First-principles data

Calculations on Mo<sub>2</sub>SSe<sub>3</sub> (space group P3m1) (+2% biaxial strain in the (0001) plane, other dimensions held) with PBE+D3(BJ) yield a harmonic mean of the directional hole effective masses of 0.792 m0, an elastic strain energy of 10.89 meV/atom and a ⟨σ<sub>∥</sub>⟩ (tension positive) of 4.496 GPa. With GW (G₀W₀@PBE), we obtain for wurtzite AlSb (space group P6<sub>3</sub>mc) a calculated band gap E<sub>g</sub> of 1.7 eV. In the lab, AlSb (F-43m) shows a band gap of 1.65 eV (300 K). Calculations on Gd<sub>2</sub>S<sub>5</sub>Sn (space group Pbam) with PBE+U yield a unit cell dimension a of 7.816 Å, a lattice constant b of 11.44 Å and a unit-cell parameter c of 3.855 Å. Experimentally, it has a = 7.733, b = 11.29, c = 3.822 Å (single crystal, 293 K, single-crystal X-ray diffraction, on the paper's own axes). Calculations on CdHg<sub>2</sub>S<sub>5</sub>Zn<sub>2</sub> (space group Imm2) with LDA yield a harmonic mean of the directional hole effective masses of 0.175 m0.